With PET-OMat-S (machine-learned potential), we obtain for Ru2CoNiSi8 (P2/m) (remark: without LO-TO splitting) a highest Γ-point phonon frequency of 355 1/cm.
Calculations on Fe3Sb (Pm-3m) with DFT (PBEsol) yield a net magnetization of 1.75 Bohr magnetons per atom.
With DFT (PBEsol), we obtain for hcp cobalt metal (pressurized to 15 GPa) a DOS near E_F (about ±0.2 eV) of 0.824 states/eV per atom, a spin polarization near the Fermi level of -53.86 % and a maximum local spin moment of 1.589 μB. As measured, Co (P63/mmc) at ambient pressure has an ordered moment of 1.71 μB (powder, for Co).
With DFT (r2SCAN), we obtain for a sheet of SnSb₂Te₄ (biaxial strain ε_∥ = +1.5%) an ionisation energy of 5.14 eV.
With MACE-MPA-0 (machine-learned potential), we obtain for Ta3Nb4TiC4 (P3m1) a Voigt–Reuss–Hill shear modulus of 92.41 GPa, a VRH Young's modulus of 245.8 GPa, a c11 of 423.7 GPa, a c12 of 160.7 GPa, a c13 of 146.4 GPa and a c33 of 415.2 GPa.
Calculations on IrCo2Al (P4/mmm) with DFT (PBEsol) yield a speed of sound (shear waves, polycrystal) of 3.212 km s⁻¹ and a Debye temperature derived from elastic moduli of 468.2 K.
With DFT (r2SCAN), we obtain for trigonal Pt₃SSe₅ (P3m1, No. 156) (remark: doubtful: it includes the strain energy of another functional's geometry) a ΔH_f of -0.42 eV per atom.
Calculations on hexagonal tantalum monocarbide (P6₃mc, No. 186) with PW91 yield a calculated E_g of 0.00 eV.